DFT results

With DFT (PBEsol), we obtain for orthorhombic Co4YSrC4 in F222, #22 (-3% equibiaxial strain in (001)) a theoretical band gap of 0.00 eV. Calculations on a sheet of TaSn3Se8 with DFT (PBEsol) (remark: doubtful) yield a density of states within about 0.2 eV of the Fermi level of 0.240 states/eV per atom. Calculations on orthorhombic BiLi2SbS4 in Pmma, #51 with PET-OMAD-S (machine-learned potential) yield a volume of 20.2 Å³/atom. Calculations on a 2D form of indium monotelluride (InTe) with r2SCAN meta-GGA yield an electron affinity of 3.95 eV. Calculations on rhombohedral In2PAs in R-3m, #166 with DFT-LDA yield a density of states within about 0.2 eV of the Fermi level of 0.538 states/eV per atom and a mean Fermi velocity of 7.216 10⁵ m/s. With DFT-LDA, we obtain for θ-Al2O3 in C2/m (-1.6% biaxial strain in the (001) plane) a hole mass (harmonic mean over directions) of 4.118 m_e. In experiments on In0.5Ga0.5N (alloy, wurtzite, P63mc), the band gap is 1.75 eV (film, 295 K, optical absorption). With PBE0, we obtain for trigonal InGaN2 in P3m1, #156 a theoretical smallest direct gap of 2.150 eV. With DFT (PBE), we obtain for ZnFe2Se4 in Fd-3m a volume of 19.2 Å³/atom.